DFT results

formula; symmetry; system; theory; remark; result; lab value
HfZrO4; Pc; -1% equibiaxial strain in (001); PET-MAD-S 1.6 (machine-learned potential); -; volume 11.1 Å3/atom; -
Ba3ZrTi2O9; Amm2; +1% biaxial strain in the (001) plane; r²SCAN+D3(BJ)-ATM; -; volume 13.6 Å3/atom; -
Cd4S2SeTe; Pmm2; at 4.5 GPa; rev-vdW-DF2; -; calculated electronic band gap 0.00 eV; -
InS; P63/mmc; on the lattice of InSe; rev-vdW-DF2; -; "elastic stiffness coefficient c33 4.22 GPa; elastic stiffness coefficient c44 5.17 GPa; Poisson's ratio (Voigt–Reuss–Hill average) 0.113"; -
W2MoReS8; Pmm2; uniaxial [100] strain of +1.5%; optB86b-vdW; -; calculated electronic band gap 0.00 eV; -
TaNbC2; R-3m; -2.25% uniaxial strain along [1-100], other dimensions held; PET-OMAD-S (machine-learned potential); -; "strain energy 8.603 meV/atom; σ_uniaxial (tensile > 0) -11.38 GPa"; -
YScGa4N6; Cm; +2.4% biaxial strain in the (001) plane, other dimensions held; rev-vdW-DF2; -; calculated electronic band gap 2.21 eV; -
CoPtPd2Ni4; P4mm; -; r2SCAN; -; "crystal density 11.71 g/cc; mean nearest-neighbour (NN) spacing 2.489 Å; lattice constant a 3.754 Å; unit-cell parameter c 7.062 Å; average nearest-neighbor distance at the 12-coordinate Co site 2.562 Å"; -
PdSe2; Pa-3; uniaxial [110] strain of -0.8%; PBE; -; N(E) within ~0.4 eV of EF 0.581 states/eV per atom; -
ReSeTe; P-6m2; -; r²SCAN+rVV10; -; N(E) within ~0.2 eV of EF 0.915 states/eV per atom; -
TiSe2; P4_2/nmc; P = 8 GPa; LDA; -; volume 18.7 Å3/atom; TiSe2 (P-3m1) at ambient pressure: volume = 21.80 Å³/atom (diffraction)
Sn2GeC; P-4m2; +1% equibiaxial strain in (001); r2SCAN; doubtful; N(E) within ~0.2 eV of EF 0.087 states/eV per atom; -
TaWSe4; P-6m2; in the TaWS4 lattice; rev-vdW-DF2; -; "mean nearest-neighbour (NN) spacing 2.538 Å; average nearest-neighbor distance at the 3-coordinate Se site 2.538 Å"; -
Cd4Se3Te; P3m1; +3% strain along [0001], no Poisson relaxation; HSE06; -; calculated electronic band gap 0.81 eV; -
B2 AuZn; Pm-3m; -; PBE+D4; -; bulk modulus K 137 GPa; bulk modulus = 122 GPa (neutron scattering in a pressure cell)
Ge2STe; Cm; -1% equibiaxial strain in (001); PBEsol; doubtful: the gap is so narrow that the bands may be inverted; hole effective mass (harmonic mean over directions) 0.064 m_0; -